Calculated properties

formula	symmetry	system	observed	theory	remark	atomic volume [Å3/atom]
cubic aluminum fluoride	-	initial space group: Pm-3m	AlF3 (R-3c): volume 10.90 Å³/atom (diffraction)	PW91	-	12.1
tetragonal EuAu4Si2	P4_2/mmc, tetragonal	-	-	PBE+U	-	19.5
orthorhombic YScGaN3	Imm2, orthorhombic	-	-	SevenNet-0 (machine-learned potential)	-	12.2
orthorhombic ZrGeTe4	Cmc2_1, orthorhombic	uniaxially strained by -2.4% along [001]	unstrained ZrGeTe4 (Cmc21): volume 29.04 Å³/atom (150 K, diffraction)	PBE+D3(BJ)	-	27.8
cubic copper	Fm-3m, cubic	-	volume 11.58 Å³/atom (diffraction)	PBEsol	-	11.4
cubic Ti6Fe16Sn7	Fm-3m, cubic	-	-	PBE	-	16.1
monoclinic Hf2NbTi3C6	C2/m, monoclinic	(001) in-plane biaxial strain of -3.6%	-	PBE	-	10.6
hexagonal tungsten disulfide	P6_3/mmc, hexagonal	-	volume 17.68 Å³/atom (diffraction)	LDA	-	17.0
orthorhombic ordered Mg0.75Zn0.25O	Pmmm, orthorhombic	uniaxially strained by -3% along [100]	-	PET-MAD-S 1.6 (machine-learned potential)	-	9.2
monoclinic ordered ZrSe1.5S0.5	Cm, monoclinic	(100) in-plane biaxial strain of +0.5%	-	PBE+D3(BJ)	-	23.8
tetragonal ordered InP0.5As0.5	I-42d, tetragonal	-	-	r²SCAN+D4	-	26.8
monoclinic PbSiCSn	Cm, monoclinic	at 1.5 GPa	-	PET-MAD-S 1.6 (machine-learned potential)	-	20.6
ilmenite AgSbO3	R-3	-	AgSbO3 (Fd-3m): volume 13.44 Å³/atom (298 K, diffraction)	LAK	-	14.2
tetragonal SnBi	I-4m2, tetragonal	-	-	r2SCAN	-	30.9
rhombohedral LaCr2BO6	R32, rhombohedral	-	-	MACE-MPA-0 (machine-learned potential)	not the ground state	11.1
orthorhombic ordered Ge0.25Si0.75	Pmn2_1, orthorhombic	(001) in-plane biaxial strain of +0.75%	-	MACE-MPA-0 (machine-learned potential)	-	21.2
tetragonal Nb2S5	I4/mmm, tetragonal	-	-	SevenNet-l3i5 (machine-learned potential)	-	35.4
orthorhombic PdCuSn8	C222, orthorhombic	-	-	PBEsol	-	23.4
trigonal ordered Cd0.5Hg0.5Te	P3m1, trigonal	at 4 GPa	-	LDA	-	31.1
TaSiC2	Pm	+2% biaxial strain in the (001) plane	-	LDA	-	12.1
silicon-III	-	-	volume 18.26 Å³/atom (diffraction)	LDA	-	18.0
orthorhombic SrAl2ZrO6	Imm2, orthorhombic	at 3 GPa	-	PBE	-	10.4
ferroelectric lithium tantalate	-	-	volume 10.56 Å³/atom (diffraction)	SevenNet-0 (machine-learned potential)	-	10.9
tetragonal HfCoPtSi2	I-4m2, tetragonal	-	-	PBE	-	14.7